Computed values

Compound & Symmetry & Case & Method & Theoretical lowest direct band-gap energy E$_{dir}$ [eV] & observed \\
\hline
BeMgO2 & P3m1 & (11-20) surface, 4.5 Å film & HSE06@PBE & 4.903 & - \\
ordered GaTe$_{0.5}$Se$_{0.5}$ & R3m, #160 & - & PBEsol+D3 & 0.208 & GaTe0.5Se0.5 (alloy, monoclinic, C2/m): band gap 1.8 eV (nanostructure, photoluminescence) \\
Pb$_{2}$SnSSe$_{2}$ & P3m1, #156 & - & HSE06 & 0.570 & - \\
chalcopyrite copper gallium diselenide & - & (110) surface, 4.0 Å thick & PBE & 1.831 & bulk CuGaSe2 (chalcopyrite, I-42d): band gap 1.65 eV (direct) \\
2H-tungsten ditelluride & - & 2D sheet, N = 2 layers & PBE+rVV10L & 1.079 & - \\
WMoSe4 & C2/m & sheet, 2 layers & PBE+D3(BJ) & 1.324 & bulk WMoSe4 (alloy, P63/mmc): smallest direct gap 1.6 eV (80 K, reflectance) \\
PdSeO3 & P21/m & sheet, 1 layer & rev-vdW-DF2 & 1.255 & - \\
diamond cubic silicon & Fd$\bar{3}$m, #227 & (110) surface, H-terminated 5.8 Å slab & HSE06 & 2.197 & bulk Si (Fd-3m): smallest direct gap 3.5 eV (single crystal, approximate) \\
PbSnSTe & R3m & (11-20) surface, 8.8 Å film & HSE06 & 1.596 & - \\
ordered PbS$_{0.5}$Te$_{0.5}$ & R$\bar{3}$m, #166 & - & WC & 0.397 & - \\
Ga$_{3}$SbAs$_{2}$ & P3m1, #156 & (11$\bar{2}$0) surface, 6.3 Å thick & PBE & 0.538 & - \\
zinc-blende CdTe & F-43m & (110) surface, 11.4 Å film & r2SCAN & 1.853 & bulk CdTe (F-43m): band gap 1.5 eV (single crystal, 300 K, photoacoustic absorption edge) \\
magnesium metagermanate (MgGeO$_{3}$) & C2/m, #12 & (100) surface, 11.6 Å thick & PBE & 1.719 & bulk MgGeO3 (Pbca): optical gap 5.68 eV (polycrystal, 295 K, diffuse reflectance) \\
orthorhombic zinc silicon nitride & Pna2$_{1}$, #33 & - & HSE06@PBE & 5.201 & - \\
K2NiF4-type barium orthoplumbate & - & (001) surface, 6.7 Å thick & HSE06@PBE & 2.999 & - \\
Al3P2As & P3m1 & - & HSE06@PBE & 3.228 & - \\